With r2SCAN, we obtain for Ge3 Ir2 Tb3 [Cmcm, orthorhombic] a ΔEf of -1.0 eV per atom.
With r2SCAN, we obtain for TiVGaN [P-3m1] a ΔEf of -1.1 eV per atom.
Calculations on Cu1 Mg1 P1 [F-43m, cubic] with r2SCAN yield a ΔEf of -0.4 eV per atom.
With r2SCAN, we obtain for ordered In0.5Ga0.5As0.5P0.5 [R3m, rhombohedral] a ΔEf of -0.4 eV per atom.
With r2SCAN+rVV10, we obtain for (SeOF3)(AsF6) [Pnma] a ΔEf of -1.8 eV per atom.
With r2SCAN, we obtain for NaWO3 [Pm-3m] a ΔEf of -2.3 eV per atom.
With r2SCAN, we obtain for ordered Sc2Te2.5Se0.5 [C2/m, monoclinic] a ΔEf of -1.4 eV per atom.
With r2SCAN+rVV10, we obtain for monoclinic K2TeBr6 [P21/c, monoclinic] a ΔEf of -1.2 eV per atom.
With rev-vdW-DF2, we obtain for Se1 Si2 [Cmcm, orthorhombic] a ΔEf of -0.2 eV per atom.
With r2SCAN, we obtain for V5Cr [P-3m1] a ΔEf of 0.0 eV per atom.
Calculations on Sr2SnS4 [Ama2] with r2SCAN yield a ΔEf of -1.6 eV per atom.
With r2SCAN, we obtain for Ni3 Y1 [R-3m, rhombohedral] a ΔEf of -0.3 eV per atom.
Calculations on Li4P2O7 [P-1] with HSE06 yield a ΔEf of -2.5 eV per atom.
Calculations on Ag2 Au2 In1 [C2/m, monoclinic] with r2SCAN yield a ΔEf of -0.1 eV per atom.
With r2SCAN+U, we obtain for layered Li2MnO3 [C2/m, monoclinic] a ΔEf of -2.2 eV per atom. In the lab, it shows a formation enthalpy of -1230 kJ/mol (powder, quoted experimental value).
Calculations on LuWO4 [P2/c] with r2SCAN+U yield a ΔEf of -3.0 eV per atom.